First-principles data

SevenNet-l3i5 (machine-learned potential) predicts that a neutral vacancy on the H sublattice (V(H)) in trigonal K2NaRhH6 [P-3m1] (30-atom cell, from the pure elements) has a formation energy of 0.96 eV.
DFT-HSE06 gives the (11-20) surface of MgHg3S3Se [R3m] (6.3 Å film) an electron affinity of 4.08 eV.
Experiment gives Ga2Te5 (I4/m) a smallest direct gap of 1.36 eV (film, optical absorption corrected for scattering). HSE06+D3 gives a two-dimensional structure of monoclinic Ga2Te5 [C2/m] (2 layers) a computed smallest direct gap of 1.396 eV.
DFT-HSE06 gives tetragonal BaAuAgGe2 [I-4m2] a density of states within about 0.4 eV of the Fermi level of 0.308 states/eV per atom.
DFT-PBEsol gives orthorhombic Al4ZrSiO10 [Amm2] a computed band gap of 4.60 eV.
SG4 gives a neutral La antisite on the Y site (La(Y)) in monoclinic LaY2Cu2Al7 [C2/m] (36-atom cell, from the pure elements) (remark: doubtful: it includes the strain energy of another functional's geometry) a formation energy of 0.29 eV.
DFT-PBEsol gives a neutral Pt antisite on the As site (Pt(As)) (site 2 of 2) in hexagonal CaPtAs [P-6m2] (36-atom cell, from the pure elements) a formation energy of 1.72 eV.
DFT (LDA) gives tetragonal YbRu2Si2 (100) [I4/mmm] (8.3 Å film) a density of states within about 0.2 eV of the Fermi level of 0.555 states/eV per atom.